Computed values

DFT (PBE) run on Ni6CoV6 in R-3m finished: volume per atom = 12.0 Å3/atom
GFN1-xTB (tight binding) run on Ga2InN3 in P63mc finished: volume per atom = 14.3 Å3/atom
PET-OMAD-S (machine-learned potential) run on TaW in Cmmm finished: volume per atom = 16.5 Å3/atom
DFT (PBE) run on Co3PtSi4 in P4mm finished: volume per atom = 12.3 Å3/atom
DFT (PBEsol) run on AlCuAg2 in P4/mmm, at 4 GPa finished: volume per atom = 14.4 Å3/atom
DFT-LDA run on cubic strontium zirconium oxide in Pm-3m finished: volume per atom = 13.7 Å3/atom [expt.: SrZrO3 (Pnma): volume = 13.79 Å³/atom (diffraction)]
PET-MAD-S 1.6 (machine-learned potential) run on MoGeSi in I4mm finished: volume per atom = 14.1 Å3/atom
PET-OMAD-S+D3(BJ) (machine-learned potential) run on Zr2PbBaO6 in Amm2, -1% biaxial strain in the (100) plane finished: volume per atom = 14.1 Å3/atom
DFT (PBEsol) run on RbTlO in P4/nmm finished: volume per atom = 30.9 Å3/atom
SevenNet-0 (machine-learned potential) run on ordered HgCl0.5I0.5 in I4mm finished: volume per atom = 36.6 Å3/atom
DFT (PBE) run on NbTiN2 in P-6m2 finished: volume per atom = 10.2 Å3/atom
DFT (PBEsol) run on CsGeI2Br in Pmmm finished: volume per atom = 37.4 Å3/atom
MACE-MPA-0 (machine-learned potential) run on Sb3InO4Se2 in Amm2, at 8 GPa finished: volume per atom = 15.5 Å3/atom
EAM (force field) run on Cu2Ag2Co in R3m, +1% biaxial strain in the (0001) plane finished: volume per atom = 14.4 Å3/atom
SevenNet-l3i5 (machine-learned potential) run on AuNi in C2/m, -2% biaxial strain in the (100) plane finished: volume per atom = 14.3 Å3/atom
DFT (PBE) run on BiAuAsCl in R3m finished: volume per atom = 27.9 Å3/atom
DFT-LDA run on CsAlF4 in I-4m2 finished: volume per atom = 16.8 Å3/atom [expt.: CsAlF4 (P-62m): volume = 16.12 Å³/atom (diffraction)]
DFT (PBE) run on TiAl12 in Im-3 finished: volume per atom = 17.2 Å3/atom
SevenNet-l3i5+D3(BJ) (machine-learned potential) run on GaSc4YN6 in P4mm finished: volume per atom = 11.6 Å3/atom
PBE+U run on Eu2Cu3P4 in Ibam finished: volume per atom = 18.2 Å3/atom
PET-OMat-S (machine-learned potential) run on BiCuMg in P4/nmm finished: volume per atom = 21.7 Å3/atom
MACE-MPA-0 (machine-learned potential) run on ZnSO4 in Pnma finished: volume per atom = 12.1 Å3/atom [expt.: volume = 11.55 Å³/atom (diffraction)]
LAK run on InBP2 in P-4m2, +2% biaxial strain in the (001) plane finished: volume per atom = 18.9 Å3/atom
MACE-MPA-0 (machine-learned potential) run on YBaCuCrO5 in P4mm finished: volume per atom = 13.5 Å3/atom